Computed values

[SevenNet-l3i5 (machine-learned potential)] TiTaMo6 in P4/mmm, +1% uniaxial strain along [100]: energy relative to the unstrained cell = 0.629 meV/atom, uniaxial stress, positive in tension = 1.245 GPa
[GGA-PBEsol] CdB2ZrO6 in R-3, +2% biaxial strain in the (0001) plane, other dimensions held: electron effective mass = 0.60 electron masses
[PBE0@PBE] monoclinic ordered MoS0.25Se1.75 in Cm, under 1 GPa: calculated smallest direct gap = 2.240 eV
[PBE+U] monoclinic Ba2GdRuO6 in C2/m: formation energy = -2.86 eV per atom
[PET-OMat-S (machine-learned potential)] tetragonal Nb4Pt3P8 in P-4m2 (remark: without LO-TO splitting): highest zone-center phonon = 347 cm⁻¹
[PBE0@PBE] trigonal ordered Cd0.5Zn0.5S in P3m1: calculated smallest direct gap = 2.913 eV
[GGA-PBE] SiO2 in C2/c, +3% uniaxial strain along [001], other dimensions held (remark: doubtful): hole mass (harmonic mean over directions) = 1.998 m_e
[GGA-PBE] orthorhombic W2CrO9 in Cmmm, with the lattice vectors of W2MoO9 (remark: doubtful): mean distance to the nearest neighbour = 1.892 Å, mean distance from the Cr site to its 6 nearest neighbours = 1.878 Å
[SevenNet-0 (machine-learned potential)] tetragonal Sr2TiPbO6 in P4/mmm: shear modulus (Hill average) = 74.96 GPa, Young's modulus (Hill average) = 188.7 GPa, elastic constant C11 = 249.0 GPa, elastic constant C12 = 67.99 GPa, elastic constant C13 = 70.30 GPa, elastic constant C33 = 257.1 GPa
[PBE+SOC] PbZnSe2 in R-3m (remark: doubtful): density of states within about 0.2 eV of the Fermi level = 0.025 states/eV per atom
[HSE] Pt3SSe5, sheet (remark: doubtful): electron affinity = 4.38 eV
[PET-MAD-S 1.6 (machine-learned potential)] tetragonal Pb2ZrSnO6 in P4mm, (110) plane strained biaxially by +0.5%: volume = 14.3 Å³ per atom
[GGA-PBE] tetragonal CsAgF3 in I4/mcm, (100) plane strained biaxially by -2.4%: volume = 18.5 Å³ per atom; vs experiment: unstrained CsAgF3 (I4/mcm): volume = 17.94 Å³/atom (diffraction)
[GGA-PBE] hexagonal LaPd2 in P6/mmm, (0001) plane strained biaxially by +1%: volume = 22.9 Å³ per atom
[TASK] rhombohedral Li8HfO6 in R-3: hole mass (harmonic mean over directions) = 1.501 m_e
[GGA-PBE] tetragonal ordered NiGa0.4Al0.6 in P4/mmm: lattice constant a = 2.917 Å, lattice constant c = 14.38 Å, density = 6.971 g/cm³, mean distance to the nearest neighbour = 2.512 Å
[GGA-PBE] ScAlN2 in P-6m2, on the lattice of InAlN2: calculated band gap = 1.59 eV
[GGA-PBE] monoclinic Fe6Co2PtNi3 in Pm, (001) plane strained biaxially by +1.2%: magnetic moment = 1.77 μB per atom
[GGA-PBEsol] yavapaiite-type BaGeP2O8 in C2/m, uniaxial [100] strain of -1%: longest distance from P to its first shell of neighbours = 1.565 Å, mean transverse strain = 0.139 %
[PET-OMAD-S (machine-learned potential)] orthorhombic WMo2Si6 in C222, uniaxial [010] strain of -4.5%: lowest optical phonon at the zone centre (negative if imaginary) = 166.2 cm⁻¹
[PBE+D3] cubic ZnF2 in Fm-3m, under 2.5 GPa: calculated band gap = 3.62 eV; vs experiment: ZnF2 (P42/mnm) at ambient pressure: band gap = 7.0 eV
[GGA-PBE] Sc5Cr2B2C5 in Cmmm: formation energy = -0.33 eV per atom
[GGA-PBEsol] orthorhombic Pb4CGe3 in Amm2: density of states within about 0.2 eV of the Fermi level = 0.267 states/eV per atom
[GGA-PBE] MnZnPCl, two-dimensional structure (remark: not the ground state; doubtful): work function = 4.52 eV
[SevenNet-0 (machine-learned potential)] orthorhombic TiGeO4 in Cmmm: volume = 10.3 Å³ per atom
[GGA-PBE] monoclinic MgScGaSnN4 in Pm: electron effective mass = 0.23 electron masses
[LDA] trigonal IrRhNiAl3 in P3m1: formation energy = -0.86 eV per atom
[GGA-PBE] SnO2, two-dimensional structure, in-plane uniaxial ε = +1%, ⊥ shortest lattice translation (remark: doubtful): hole mass (harmonic mean over directions) = 3.629 m_e
[r2SCAN+D3(BJ)-ATM] α-V2O5: formation energy = -2.46 eV per atom; vs experiment: formation enthalpy = -1550.2 kJ/mol, or -2.2952 eV/atom (298 K)
[GGA-PBE] Sr2HfTiO6 in P4/mmm: electron effective mass = 0.69 electron masses
[GFN1-xTB (tight binding)] trigonal TiS2 in P-3m1, (0001) plane strained biaxially by +3% (remark: doubtful: it relaxed to a cell whose proportions differ from the given one's by over 8%): density of states within about 0.2 eV of the Fermi level = 0.463 states/eV per atom, mean Fermi velocity = 0.968 10⁵ m/s, energy relative to the unstrained cell = 12.33 meV/atom, mean in-plane stress, positive in tension = 3.378 GPa
[LDA] monoclinic MnI2 in C2/m, uniaxial [010] strain of -0.8%: largest spin moment on one atom = 4.345 μB, hole mass (harmonic mean over directions) = 0.610 m_e, energy relative to the unstrained cell = 0.329 meV/atom, uniaxial stress, positive in tension = -0.423 GPa; vs experiment: unstrained MnI2 (CdI2 type, P-3m1): ordered moment = 4.6 μB (for Mn, helimagnetic phase)